With r²SCAN+rVV10, we obtain for SnAl2BaO6 [P4/mmm] (remark: doubtful) a density of electronic states g(E) within roughly 0.2 eV on either side of the Fermi level of 0.089 states/eV per atom.

Calculations on Bi3Se4 [R-3m] ([1-100] axis strained uniaxially by +1.6%) with r²SCAN+rVV10 (remark: doubtful) yield an E_strained − E_unstrained of 0.020 meV/atom.

With PBE, we obtain for CrHgRb2F6 [Fm-3m] (remark: doubtful) a spin polarization around the Fermi energy of 63.55 %.

With PBEsol, we obtain for Hg4Pb4S7Se [Cm] a ΔHf of -0.2 eV atom⁻¹.

With PBE, we obtain for hexagonal VBaSe3 [P6_3/mmc] a density of electronic states g(E) within roughly 0.2 eV on either side of the Fermi level of 0.769 states/eV per atom, a spin polarization around the Fermi energy of 69.68 % and a largest local spin magnetic moment μ_spin of 1.034 μB.

With RPBE, we obtain for Pb2GaVO6 [Pmm2] (remark: doubtful) an electron band mass of 1.71 m₀.

With r2SCAN, we obtain for HfAl2SrO6 [P4/mmm] (remark: doubtful) a hole conductivity effective mass (directional harmonic mean) of 0.852 m₀.

With revPBE, we obtain for orthorhombic MgSiN2 [Pna2_1] a theoretical minimum direct energy gap of 4.380 eV. In experiments on MgSiN2 (Pna21), the smallest direct gap is 6.35 eV (film, optical transmittance).

Calculations on CuI2 [P4/mmm] with PBE+D3(BJ) yield a cell length a of 5.187 angstrom, a D_calc of 4.698 g/cm³ and a mean NN distance of 2.593 angstrom.

Calculations on Nb2TiHfN4 [P2/m] (+1.5% isotropic strain within the (001) plane) with PBE yield a density of electronic states g(E) within roughly 0.2 eV on either side of the Fermi level of 0.421 states/eV per atom, an E_strained − E_unstrained of 6.578 meV/atom and an average in-plane normal stress (+ tensile, − compressive) of 6.577 GPa.

Calculations on VFe [Pm-3m] (-1.5% biaxial strain in the (001) plane) with revPBE yield a density of electronic states g(E) within roughly 0.2 eV on either side of the Fermi level of 1.209 states/eV per atom, a Fermi velocity averaged over the Fermi surface of 2.957 10⁵ m/s, a spin polarization around the Fermi energy of 58.67 %, a largest local spin magnetic moment μ_spin of 1.274 μB, an E_strained − E_unstrained of 4.380 meV/atom and an average in-plane normal stress (+ tensile, − compressive) of -3.367 GPa. In the lab, unstrained VFe (Pm-3m) shows an ordered moment of 0.91 μB (for Fe, ordered alloy, average Fe moment).

With r²SCAN+rVV10, we obtain for a sheet of NbMoSe2Te2 (+1.5% biaxial strain in its plane) a density of electronic states g(E) within roughly 0.2 eV on either side of the Fermi level of 0.436 states/eV per atom.

With LDA, we obtain for MnAu2Al [Fm-3m] a magnetic moment per atom of 0.9 μB per atom. When MnAu2Al (Fm-3m) is measured, the saturation moment per atom is 1.05 μB (L21, spontaneous magnetisation at 4.2 or 5 K).

With PBEsol, we obtain for Ba2BiTaO6 [R-3] (-1% biaxial strain in the (0001) plane) a theoretical energy gap of 2.5 eV. Experiment gives Ba2BiTaO6 (R-3) a band gap of 3.2 eV (film, 40 nm, optical absorption).

With PBEsol, we obtain for γ-Ge3N4 (remark: without LO-TO splitting) a highest optical phonon frequency at Γ of 826 cm^-1. When Ge3N4 (Fd-3m) is measured, the highest zone-centre phonon is 856 cm⁻¹ (powder, Raman spectroscopy).

With r2SCAN, we obtain for InScN2 [Pmn2_1] (uniaxial strain ∥ [001]: +2.4%, transverse dimensions constant) a theoretical energy gap of 1.7 eV.

With r2SCAN, we obtain for NiNa2O2F [P-3m1] a magnetic moment per atom of 0.2 μB per atom.

Calculations on wurtzite ZnO [P63mc] (+1.5% uniaxial strain along [11-20]) with PBEsol yield a V/N of 12 Å³ per atom. As measured, unstrained ZnO (P63mc) has a volume of 11.80 Å³/atom (diffraction).

With EDIP (force field), we obtain for 3C-SiC [F-43m] (+2% biaxial strain in the (111) plane, other dimensions held) an E_strained − E_unstrained of 14.50 meV/atom and an average in-plane normal stress (+ tensile, − compressive) of 10.92 GPa.

With MACE-MPA-0 (machine-learned potential), we obtain for Ti3ZrN4 [Pm-3m] ([001] axis strained uniaxially by -1%) an E_strained − E_unstrained of 1.511 meV/atom and a uniaxial stress (tension positive) of -4.738 GPa.

With HSE06@PBE, we obtain for Ba3SrNb2O9 [P63/mmc] (-2.25% biaxial strain in the (0001) plane) a theoretical minimum direct energy gap of 5.445 eV.

Calculations on HgLa2GeO6 [P4/mmm] with PBEsol yield a density of electronic states g(E) within roughly 0.2 eV on either side of the Fermi level of 0.321 states/eV per atom.

Calculations on tetragonal GeO2 ([001] axis strained uniaxially by +2%) with PBEsol (remark: without LO-TO splitting) yield a highest optical phonon frequency at Γ of 814 cm^-1. Experimentally, unstrained GeO2 (rutile, P42/mnm) has a highest zone-centre phonon of 870 cm⁻¹ (B2g Raman).

With RPBE, we obtain for rock-salt ZrN (+3% isotropic strain within the (001) plane) a V/N of 13 Å³ per atom. Measurements on unstrained ZrN (Fm-3m) find a volume of 11.99 Å³/atom (diffraction).

Calculations on PdSrBaO3 [Imm2] (12 GPa) with PBEsol yield a longest Ba bond length in the first coordination shell of 2.700 angstrom and a (V − V0)/V0 of -9.186 %.

Calculations on CoF2 [P4_2/mnm] with PBEsol+U yield a V/N of 12 Å³ per atom. As measured, it has a volume of 11.68 Å³/atom (diffraction).

With r2SCAN, we obtain for GaIn7NSb7 [Cm] a V/N of 31 Å³ per atom.

Calculations on Pb3ZrTi2O9 [Pm] (+0.8% uniaxial strain along [001]) with PBEsol yield an E_strained − E_unstrained of 0.363 meV/atom and a uniaxial stress (tension positive) of 1.147 GPa.

With r2SCAN, we obtain for Nb2Mo3 [I4/mmm] a density of electronic states g(E) within roughly 0.2 eV on either side of the Fermi level of 0.524 states/eV per atom.

Calculations on Ge2SSe [R3m] with MACE-MPA-0 (machine-learned potential) yield a ΔHf of -0.2 eV atom⁻¹.

With RPBE, we obtain for AuNa2P [Cmcm] a theoretical energy gap of 0.4 eV.

Calculations on ZrCu2P2 [P-3m1] ((0001)-plane biaxial strain: +1.6%, cell clamped out of plane) with MACE-MPA-0 (machine-learned potential) yield an E_strained − E_unstrained of 7.132 meV/atom and an average in-plane normal stress (+ tensile, − compressive) of 4.423 GPa.